DFT results

We ran PET-OMat-S (machine-learned potential) on SiGeN2O in P1, triclinic and found that its lowest optical phonon at the zone centre (negative if imaginary) is 148.2 cm⁻¹.

We ran GGA-PBEsol on BiBaSbO6 in P312, trigonal and found that its elastic constant C33 is 90.36 GPa, its elastic constant C44 is 31.61 GPa, its Poisson's ratio (Hill average) is 0.314, its longitudinal speed of sound in a polycrystal is 4.543 km/s, its transverse speed of sound in a polycrystal is 2.367 km/s and its elastic Debye temperature is 309.6 K.

We ran GGA-PBEsol on Co2Y2SiGe in Imma, orthorhombic and found that its formation energy is -0.77 eV per atom.

When Z-phase CrTaN in P4/nmm, tetragonal (-0.5% equibiaxial strain in (100)) is calculated with HISS, the volume is 10.7 Å³ per atom.

When AlInAsSb in P2221, orthorhombic is calculated with PET-MAD-S 1.6 (machine-learned potential), the formation energy is -0.33 eV per atom.

We ran PET-OMAD-S (machine-learned potential) on WNb2TiN4 in P3m1, trigonal and found that its formation energy is -1.24 eV per atom.

We ran PET-OMAD-S (machine-learned potential) on PdHfSi in Pnma, orthorhombic and found that its volume is 15.8 Å³ per atom. As measured, PdHfSi (Pnma) has a volume of 16.05 Å³/atom (diffraction).

We ran HISS on Ni6Zr2HfSc3 in C2/m, monoclinic ((001) plane strained biaxially by +2%, remaining dimensions unchanged) and found that its density of states within about 0.4 eV of the Fermi level is 0.488 states/eV per atom, its energy relative to the unstrained cell is 10.22 meV/atom and its mean in-plane stress, positive in tension is 4.859 GPa.